DFT results

1. intermetallic PtPdAgGa (space group #99), aluminum dopant on a gallium site, 1 in 8: r2SCAN DOS within ~0.4 eV of E<sub>F</sub> 0.249 states/eV per atom
2. lanthanum nickel indium sulfide La<sub>3</sub>NiInS<sub>7</sub> (space group #173), antimony dopant on a sulfur site (site 1 of 3), 1 in 14: HSE06 (remark: not the ground state) theoretical largest E<sub>g</sub> near the Fermi energy 0.985 eV, theoretical ε(lowest unoccupied) − ε(highest occupied) 0.447 eV, net magnetic moment of the simulation cell (spin only) 3 Bohr magnetons, maximum local spin moment 1.516 Bohr magnetons
3. NiC4N2H8O4 (space group C2/m), sheet, 2 layers: rVV10 electron affinity (EA) 3.91 eV
4. intermetallic SrAu<sub>2</sub>Sn<sub>2</sub> (space group #11), (010) surface, 9.2 Å film: r2SCAN (remark: doubtful: the cells may differ in a second way, such as a distortion that only some of them made, so their differences needn't come from the stated change) E<sub>surf</sub> 0.67 J m⁻²
5. intermetallic Fe<sub>4</sub>Ir (space group #87), (110) surface, 13.7 Å film: PBEsol mean NN distance 2.435 Å, film thickness measured between the outermost atomic centers 12.75 Å, minimum distance between any two atoms 2.379 Å
6. intermetallic HfNi<sub>2</sub>Cu (space group #139): PBEsol formation energy from the elements -0.37 eV atom⁻¹
7. barium thorium silver selenide Ba<sub>2</sub>ThAg<sub>2</sub>Se<sub>5</sub> (space group #12): HISS theoretical E<sub>gap</sub> 2.03 eV
8. Ta4N5 (space group I4/m): PET-MAD-S 1.6 (machine-learned potential) cell volume per atom 11.2 Å^3/atom
9. double perovskite OsNiBa<sub>2</sub>O<sub>6</sub>: vdW-DF-cx DOS within ~0.4 eV of E<sub>F</sub> 0.563 states/eV per atom, near-E<sub>F</sub> spin polarization 24.66 %, maximum local spin moment 1.547 Bohr magnetons; vs experiment: ordered moment = 2.13 μB (for Ni, 5 K, neutron powder diffraction in 45 kOe)
10. gallium aluminum phosphide GaAl<sub>2</sub>P<sub>3</sub> (space group #20), (110) surface, 15.5 Å film: LDA ionization potential 5.73 eV
11. InAl<sub>5</sub>N<sub>5</sub>As (space group #8): r2SCAN cell volume per atom 12.7 Å^3/atom
12. InGa3Al2N6 (space group Pmm2), O substituting for N (site 2 of 4), 1 in 12: OFR2 ΔE<sub>sub</sub> -1.14 eV
13. ruthenium palladium phosphide RuPdP (space group #216), (110) surface, 9.8 Å film: PBEsol electron work function 4.81 eV
14. VTi<sub>3</sub>C<sub>2</sub>P<sub>2</sub> (space group #156), (11-20) surface, 7.8 Å film: PBEsol DOS within ~0.2 eV of E<sub>F</sub> 0.460 states/eV per atom
15. hafnium sulfide HfS<sub>3</sub> (space group #11), ruthenium dopant on a sulfur site (site 2 of 3), 4.17% Ru: PBEsol theoretical largest E<sub>g</sub> near the Fermi energy 0.237 eV, theoretical ε(lowest unoccupied) − ε(highest occupied) 0.237 eV; vs experiment: undoped HfS3 (P21/m): band gap = 1.95 eV
16. magnesium cadmium telluride MgCdTe<sub>2</sub> (space group #25), bismuth dopant on a tellurium site (site 6 of 6), 8.33% Bi: HSE06 theoretical ε(lowest unoccupied) − ε(highest occupied) 0.000 eV
17. NbZr<sub>5</sub>CN<sub>5</sub> (space group #123), neutral nitrogen vacancy (next to 1 Nb and 5 Zr), 48-atom cell: PBEsol DOS within ~0.4 eV of E<sub>F</sub> 0.309 states/eV per atom
18. intermetallic La<sub>3</sub>Pt<sub>2</sub>NiZn<sub>3</sub> (space group #189), neutral antisite platinum on the zinc sublattice, 27-atom cell: PBEsol DOS within ~0.4 eV of E<sub>F</sub> 0.635 states/eV per atom
19. scandium sulfide Sc<sub>3</sub>S<sub>2</sub> (space group #166): r2SCAN a 3.592 Å, unit cell dimension c 26.30 Å, calculated density 3.373 g cm⁻³, mean NN distance 2.587 Å, minimum distance between any two atoms 2.583 Å
20. cubic CaSiO<sub>3</sub> perovskite (space group #221), cobalt dopant on a calcium site, 12.5% Co: HSE06 (remark: doubtful: the cell's symmetry or starting geometry may have kept it from a lower structure) a 3.559 Å, ⟨d<sub>NN</sub>⟩ (dopant site, 12-fold coordination) 2.497 Å, ΔV/V (per-atom volumes) -0.727 %
21. corundum-type In2O3 (space group R-3c), Cu substituting for In, 1 in 12: HSE06 theoretical largest E<sub>g</sub> near the Fermi energy 2.487 eV, theoretical ε(lowest unoccupied) − ε(highest occupied) 2.487 eV, net magnetic moment of the simulation cell (spin only) 2 Bohr magnetons, maximum local spin moment 1.075 Bohr magnetons; vs experiment: undoped In2O3 (corundum (α), R-3c): optical gap = 3.7 eV
22. cubic spinel In<sub>2</sub>CdO<sub>4</sub>: vdW-DF3-opt2 theoretical largest E<sub>g</sub> near the Fermi energy 0.904 eV, theoretical ε(lowest unoccupied) − ε(highest occupied) 0.904 eV
23. barium copper oxide Ba<sub>2</sub>CuO<sub>3</sub> (space group #71), nitrogen dopant on an oxygen site (next to 2 Cu), 1 in 15: LDA DOS within ~0.4 eV of E<sub>F</sub> 0.194 states/eV per atom
24. Zn3S2Se (space group P31m), Sb substituting for Zn (next to 4 S), 16.7% Sb: revTPSS (remark: doubtful: the cells may be in different spin or electronic states, so their differences needn't come from the stated change) net magnetic moment of the simulation cell (spin only) 0.500 Bohr magnetons, maximum local spin moment 0.165 Bohr magnetons
25. 1T-SiTe2 (space group P-3m1), Se substituting for Si, 25% Se: r²SCAN+D3(BJ) DOS within ~0.4 eV of E<sub>F</sub> 0.341 states/eV per atom
26. MnGeCl<sub>4</sub> (space group #12): DD-r²SCANH theoretical largest E<sub>g</sub> near the Fermi energy 4.736 eV, theoretical ε(lowest unoccupied) − ε(highest occupied) 4.736 eV, maximum local spin moment 4.642 Bohr magnetons
27. intermetallic Ba<sub>2</sub>Zn<sub>7</sub>Al (space group #115), gold dopant on a zinc site (site 4 of 5), 7.14% Au: v2-sregTM DOS within ~0.4 eV of E<sub>F</sub> 0.601 states/eV per atom
28. Sn<sub>3</sub>As<sub>2</sub>S<sub>6</sub> (space group #147): r2SCAN hole effective mass (harmonic mean over directions) 0.233 m_0
29. strontium gold phosphide SrAuP (space group #187), (11-20) surface, 4.3 Å film: PBEsol theoretical E<sub>gap</sub> 0.28 eV
30. Ti2Ag3 (space group P4/nmm), (100) surface, 6.7 Å film: HSE06 electron work function 3.66 eV
31. yttrium iridium gold silicide Y<sub>2</sub>Ir<sub>3</sub>AuSi<sub>4</sub> (space group #21), neutral gold vacancy, 40-atom cell: TASK DOS within ~0.4 eV of E<sub>F</sub> 0.428 states/eV per atom
32. Li<sub>2</sub>Na<sub>2</sub>Cs<sub>4</sub>TeSe<sub>3</sub> (space group #42): PET-OMat-S+D3(BJ) (machine-learned potential) formation energy from the elements -1.14 eV atom⁻¹